Simulation summary

We ran PBEsol on trigonal TiWCN (space group P-3m1) ((0001) in-plane biaxial strain of -0.75%) and found that its lattice constant a is 2.890 Å, its c is 11.08 Å, its density ρ is 10.68 g/cm^3, its average nearest-neighbor distance ⟨dNN⟩ is 2.147 Å, its smallest first-neighbour distance of tungsten is 2.152 Å and its d_max from W to its first coordination shell is 2.216 Å.
We ran vdW-DF-cx on orthorhombic CaBr2 ((100) in-plane biaxial strain of -1.2%) and found that its calculated minimum direct band gap is 4.461 eV.
We ran PBE+D3(BJ) on trigonal TiHfSSe3 (space group P3m1) (uniaxial [11-20] strain of +1.5%, laterally clamped) (remark: doubtful) and found that its density of states N(E) averaged over approximately EF ± 0.2 eV is 0.149 states/eV per atom.
When monoclinic Si2GeO6 (space group C2) ((001) in-plane biaxial strain of +2.4%) is calculated with r²SCAN, the strain energy is 2.947 meV per atom and the mean in-plane stress σ∥ (positive = tensile) is 1.893 GPa.
We ran PBE on AgAl4 (space group P-6m2) (-2% biaxial strain in the (11-20) plane) and found that its density of states N(E) averaged over approximately EF ± 0.2 eV is 0.375 states/eV per atom.
We ran RPBE on trigonal Ga3PAs2 (space group P3m1) and found that its calculated minimum direct band gap is 0.395 eV.
When TiN (-2% [001] uniaxial strain) is calculated with PET-OMat-S (machine-learned potential), the frequency of the lowest Γ-point optical mode (negative values denote imaginary frequencies) is 474.4 cm⁻¹.
When monoclinic CoLiF4 (space group P21/c) (moments aligned ferromagnetically) is calculated with PBEsol (remark: doubtful: it includes the strain energy of another functional's geometry), the E_f is -2.11 eV atom⁻¹.
We ran PET-OMat-S (machine-learned potential) on monoclinic Si8C3Ge5 (space group Cm) and found that its E_f is 0.29 eV atom⁻¹.
We ran GFN1-xTB (tight binding) on monoclinic AlGaIn2N4 (space group Pc) ((001) in-plane biaxial strain of +0.8%) and found that its volume is 14.8 Å³/atom.
When zinc-blende InAs (space group F-43m) (+2% biaxial strain in the (110) plane) is calculated with AM05 (remark: without LO-TO splitting), the highest phonon wavenumber at q = 0 (without LO–TO splitting) is 205 cm⁻¹. In experiments on unstrained InAs (F-43m), the highest zone-centre phonon is 216.3 cm⁻¹ (Raman line scan).
When tetragonal HfO2 (biaxially strained by -3.6% in the (100) plane, cell otherwise fixed) is calculated with PBEsol (remark: without LO-TO splitting), the highest phonon wavenumber at q = 0 (without LO–TO splitting) is 740 cm⁻¹. Experiment gives unstrained HfO2 (monoclinic, P21/c) a highest zone-centre phonon of 774 cm⁻¹ (highest Raman-active mode, Raman spectroscopy).
When orthorhombic GaInP2 (space group Pmn21) is calculated with PBE, the d_max from In to its first coordination shell is 2.579 Å.
We ran r²SCAN on cubic NbAgO3 and found that its hole eff. mass (directional harmonic avg.) is 1.642 mₑ.
When rhombohedral Ge2BiSbSe5 (space group R3m) is calculated with PBE0 (remark: doubtful: the step to a band edge, which was taken from another method's bands, may not hold here), the calculated band gap Eg is 0.61 eV.
We ran MACE-MPA-0 (machine-learned potential) on monoclinic GeTi3O8 (space group C2/m) and found that its incompressibility is 198 GPa.
We ran SevenNet-l3i5 (machine-learned potential) on hexagonal BiAuSr (space group P63/mmc) ((10-10) in-plane biaxial strain of -1%) and found that its frequency of the lowest Γ-point optical mode (negative values denote imaginary frequencies) is -26.35 cm⁻¹.
We ran revPBE+D3 on wurtzite ZnS (space group P63mc) and found that its E_f is -0.93 eV atom⁻¹. Measurements on ZnS (sphalerite, F-43m) find a formation enthalpy of -206 kJ/mol (298 K).
We ran MS2 on cubic HgNdMgNa (space group F-43m) (remark: not the ground state) and found that its net magnetic moment μ is 1.08 μ_B/atom.
When LiPbNiF6 (space group P-31c) is calculated with PBE+U, the E_f is -2.55 eV atom⁻¹.
When half-Heusler NiTiSi is calculated with PBEsol, the calculated band gap Eg is 0.78 eV.
When Fe3PtNi2 (space group C2/m) is calculated with WC, the calculated band gap Eg is 0.00 eV.
When monoclinic Ga2InN3 (space group Cm) ((100) in-plane biaxial strain of -2%) is calculated with PBE, the lattice constant a is 12.44 Å, the b-axis length is 3.262 Å, the c is 7.826 Å, the density ρ is 6.401 g/cm^3, the average nearest-neighbor distance ⟨dNN⟩ is 1.982 Å and the smallest first-neighbour distance of nitrogen is 1.928 Å.
When tetragonal Hf2CaBaO6 (space group P4/mmm) (cell parameters taken from SrCaHf2O6) is calculated with PBE, the average nearest-neighbor distance ⟨dNN⟩ is 2.234 Å and the average nearest-neighbor distance at the 12-coordinate Ba site is 2.940 Å.